[hybrid DFT (HSE06)] Sr2Ca4SeTe5 (C2/m, no. 12), -2% [010] uniaxial strain: length of lattice vector a = 7.892 Å, b = 13.35 Å, c-axis length = 7.887 Å, D_calc = 4.451 g/cc, average nearest-neighbor distance ⟨d_NN⟩ = 3.131 Å, smallest first-neighbour distance of tellurium = 3.146 Å
[DFT (r2SCAN)] Ta7Ni (I4/mmm, no. 139), at 3 GPa: length of lattice vector a = 4.542 Å, c-axis length = 13.13 Å, D_calc = 16.25 g/cc, average nearest-neighbor distance ⟨d_NN⟩ = 2.782 Å, smallest first-neighbour distance of nickel = 2.775 Å, maximum distance from Ni to its first-shell neighbors = 2.775 Å
[DFT (r2SCAN)] SnGe2Si13 (P-42m): length of lattice vector a = 5.533 Å, c-axis length = 11.07 Å, D_calc = 3.082 g/cc, average nearest-neighbor distance ⟨d_NN⟩ = 2.379 Å
[DFT (r2SCAN)] TaNb3Co4P4 (Pm, no. 6): length of lattice vector a = 6.101 Å, b = 3.573 Å, c-axis length = 6.908 Å, D_calc = 9.033 g/cc, average nearest-neighbor distance ⟨d_NN⟩ = 2.337 Å, ∠(a, c) of the conventional cell = 90.03 degrees
[DFT (r2SCAN)] LaNiSn2 (Cmcm, no. 63), biaxially strained by +0.8% in the (001) plane: length of lattice vector a = 4.567 Å, b = 18.45 Å, c-axis length = 4.521 Å, D_calc = 7.588 g/cc, average nearest-neighbor distance ⟨d_NN⟩ = 2.745 Å, smallest first-neighbour distance of nickel = 2.492 Å
[DFT (PBEsol)] Zn2GaAl (Pmma, no. 51): length of lattice vector a = 3.970 Å, b = 3.968 Å, c-axis length = 7.814 Å, D_calc = 6.138 g/cc, average nearest-neighbor distance ⟨d_NN⟩ = 2.724 Å
[DFT (r2SCAN)] ε1-Cu3Ge (Pmmn), +2% uniaxial strain along [100]: length of lattice vector a = 4.263 Å, b = 5.199 Å, c-axis length = 4.503 Å, D_calc = 8.762 g/cc, average nearest-neighbor distance ⟨d_NN⟩ = 2.565 Å, smallest first-neighbour distance of copper = 2.557 Å; vs experiment: Cu3Ge (Pmmn): a = 4.2 Å (on the paper's own axes)
[DFT (r2SCAN)] Sr2Cu2O5 (Pbam): length of lattice vector a = 5.478 Å, b = 10.88 Å, c-axis length = 3.703 Å, D_calc = 5.750 g/cc, average nearest-neighbor distance ⟨d_NN⟩ = 2.022 Å, smallest first-neighbour distance of oxygen = 1.839 Å; vs experiment: a = 5.424, b = 10.837, c = 3.731 Å (powder X-ray diffraction, on the paper's own axes)